First-principles data

ZnHg$_2$SSe$_2$ [No. 156], under 3 GPa by HSE12s → near-Fermi-level density of states (DOS, window half-width ≈ 0.2 eV) 0.274 states/eV per atom
CaYPTe [No. 160] by SevenNet-0 (machine-learned potential) (remark: without LO-TO splitting) → highest-frequency Γ mode without LO–TO splitting 240 1/cm
niobium palladium cobalt silicide NbPd$_2$CoSi$_4$ [No. 6] by PET-OMat-S (machine-learned potential) (remark: without LO-TO splitting) → highest-frequency Γ mode without LO–TO splitting 434 1/cm
niobium molybdenum boride NbMoB$_2$ [No. 38] by r²SCAN+SOC → near-Fermi-level density of states (DOS, window half-width ≈ 0.2 eV) 0.373 states/eV per atom
Ir2RhCu21 [P2/m] by HSE12 → computed E$_g$ 0.00 eV
ZnGa$_3$ intermetallic [No. 123], uniaxial strain ε = +0.5% along [110] by r2SCAN meta-GGA → unit-cell parameter a 2.757 Å, unit-cell edge length c 8.930 Å, ρ$_{calc}$ 6.718 g/cm³, mean nearest-neighbour distance 2.757 Å, min. Zn–1NN distance 2.757 Å, longest center-to-vertex distance in the Zn coordination polyhedron 2.855 Å
ZrSiC$_2$ [No. 186] by WC → V/N 13.3 A^3/atom
tantalum tungsten molybdenum arsenide TaW$_4$MoAs$_6$ [No. 156], uniaxial strain ε = +0.8% along [0001] by v2-sregTM → near-Fermi-level density of states (DOS, window half-width ≈ 0.4 eV) 1.012 states/eV per atom
ordered Cd$_{0.25}$Zn$_{0.75}$Se [No. 121] by MS-PBEl → V/N 24.7 A^3/atom
C20H20F6O4PS12 [P-1], at 3 GPa by rVV10 → V/N 10.3 A^3/atom; vs expt.: C20H20F6O4PS12 (P-1) at ambient pressure: volume 12.20 Å³/atom (293 K, diffraction)
Pd$_4$Cu$_3$Ga intermetallic [No. 47] by rMS-RPBEl (remark: doubtful: it includes the strain energy of another functional's geometry) → energy relative to the I4/mmm ordering 13.72 meV atom⁻¹
iron germanide Fe$_9$Ge [No. 12], uniaxial strain ε = +2.4% along [001] by DFT (PBEsol) (remark: doubtful) → near-Fermi-level density of states (DOS, window half-width ≈ 0.2 eV) 0.807 states/eV per atom
Ga3AlAs3Sb [R3m] by PET-OMat-S+D3(BJ) (machine-learned potential) → formation energy from the elements -0.24 eV/atom
Cu$_3$Mg intermetallic [No. 221], lattice fixed to that of Cu$_3$Ag by DFT (PBEsol) (remark: doubtful) → mean magnitude of the group velocity on the Fermi surface 10.34 10⁵ m/s
Bi$_2$STe$_2$ [No. 10] by rev-vdW-DF2 → formation energy from the elements -0.27 eV/atom
Ba3Cu6SiGe2 [C2/m], +1.5% biaxial strain in the (001) plane by SevenNet-0 (machine-learned potential) → V/N 22.4 A^3/atom
barium scandium oxide Ba$_3$Sc$_2$O$_7$ [No. 139] by r2SCAN meta-GGA → V/N 15.8 A^3/atom
ZnSc2GeO6 [P-3m1] by r²SCAN+D3(BJ) → computed E$_g$ 0.00 eV
Cd3PbS3Se [Amm2] by HSE06 hybrid DFT → strong-absorption edge at α = 10 × 10⁴ cm⁻¹ 2.965 eV, R at 589 nm 21.21 %, real part of the complex refractive index at 589 nm 2.708, extinction coefficient at 589 nm 0.000, real part of the complex refractive index at 193 nm 2.145, extinction coefficient at 193 nm 2.113
PdCu2Te6 [P-31m], +1% biaxial strain in the (0001) plane by r2SCAN meta-GGA → near-Fermi-level density of states (DOS, window half-width ≈ 0.2 eV) 0.503 states/eV per atom, strain energy 1.480 meV atom⁻¹, mean in-plane stress (negative in compression) 1.102 GPa
Al$_6$C$_3$N$_2$ [No. 166], uniaxial strain ε = +1% along [1$\bar{1}$00] by TPSS → computed E$_g$ 0.00 eV
Y4Ti3O12 [R-3] by r2SCAN meta-GGA → electron effective mass m* 1.77 mₑ
2H beta-CuCNS, uniaxial strain ε = -4.5% along [11$\bar{2}$0] by DFT (PBEsol) → harmonic mean of the directional hole effective masses 0.787 mₑ, strain energy 4.238 meV atom⁻¹, uniaxial normal stress (compression negative) -1.740 GPa
ordered GaP$_{0.875}$Sb$_{0.125}$ [No. 121], (001) biaxial strain, ε$_∥$ = +1.6%, ε$_⊥$ = 0 by r2SCAN meta-GGA → electron effective mass m* 0.14 mₑ
HfTi$_3$SiC$_2$ [No. 63] by r2SCAN meta-GGA → unit-cell parameter a 3.181 Å, length of lattice vector b 10.45 Å, unit-cell edge length c 11.27 Å, ρ$_{calc}$ 6.634 g/cm³, mean nearest-neighbour distance 2.208 Å
Pt$_3$Ag$_5$ intermetallic [No. 123] by r2SCAN meta-GGA → computed E$_g$ 0.00 eV
MnFe2Si3 [Cmmm] by HSE06 hybrid DFT (remark: doubtful; without LO-TO splitting) → highest-frequency Γ mode without LO–TO splitting 418 1/cm
YPd$_2$Zn$_3$ intermetallic [No. 191], lattice fixed to that of YPd$_2$Al$_3$ by r2SCAN meta-GGA → near-Fermi-level density of states (DOS, window half-width ≈ 0.2 eV) 0.549 states/eV per atom
Pt$_4$Cu$_3$Al intermetallic [No. 139] by MACE-MPA-0 (machine-learned potential) → frequency of the lowest Γ-point optical mode (negative values denote imaginary frequencies) 75.01 1/cm
Nb$_3$Mo$_5$ intermetallic [No. 44] by HSE06 hybrid DFT → near-Fermi-level density of states (DOS, window half-width ≈ 0.2 eV) 0.403 states/eV per atom
Pt$_5$Zn intermetallic [No. 123] by PET-OMat-S (machine-learned potential) → formation energy from the elements -0.20 eV/atom
monoclinic AgCNS, (100) biaxial strain, ε$_∥$ = -1.5%, ε$_⊥$ = 0 by LC-ωPBE → computed E$_g$ 8.42 eV; vs expt.: AgCNS (C2/c): band gap 3.4 eV (powder, nanostructure, diffuse reflectance)